According to DFT (PBE), YCuZnP$_{2}$ (P3m1, trigonal) has an energy of formation of -0.80 eV per atom.

According to DFT (r2SCAN), Rh2TaGa (Fm-3m) has an energy of formation of -0.59 eV per atom.

According to DFT (r2SCAN), Na2LiNbO4 (C2221) has an energy of formation of -2.45 eV per atom.

At the DFT (r2SCAN) level, Co$_{3}$TeSe$_{2}$ (Pmmn, orthorhombic) (non-spin-polarized) shows an energy of formation of -0.10 eV per atom.

At the DFT (r2SCAN) level, Na2BeP (P4/nmm) shows an energy of formation of -0.36 eV per atom.

At the r2SCAN+rVV10 level, Mg3Cl5F (P31m) shows an energy of formation of -2.45 eV per atom.

According to DFT (r2SCAN), KTlU$_{2}$O$_{6}$ (Fm$\bar{3}$m, cubic) has an energy of formation of -2.98 eV per atom.

At the r2SCAN+U level, Fe2O(PO4) (I41md) shows an energy of formation of -2.08 eV per atom.

At the r2SCAN+rVV10 level, BiAs$_{3}$ (R$\bar{3}$m, rhombohedral) shows an energy of formation of 0.01 eV per atom.

According to DFT (r2SCAN), YInO3 (P63cm) has an energy of formation of -2.86 eV per atom.

At the r2SCAN+U level, thortveitite-type Mn$_{2}$P$_{2}$O$_{7}$ shows an energy of formation of -2.46 eV per atom.

According to DFT (r2SCAN), LiZrSb (P4/nmm, tetragonal) has an energy of formation of -0.57 eV per atom.

At the DFT (PBE) level, TlLaSe$_{2}$ (R$\bar{3}$m, rhombohedral) shows an energy of formation of -1.45 eV per atom.

As measured, La2O2S (P-3m1) has a formation enthalpy of -1724 kJ/mol (powder, average of compiled experimental values). At the r2SCAN+rVV10 level, hexagonal La$_{2}$O$_{2}$S shows an energy of formation of -3.51 eV per atom.

At the DFT (PBE) level, Ba$_{2}$GdBiO$_{6}$ (P2$_{1}$/c, monoclinic) shows an energy of formation of -2.39 eV per atom.

According to DFT (r2SCAN), CrMnB$_{8}$ (P2/m, monoclinic) has an energy of formation of -0.25 eV per atom.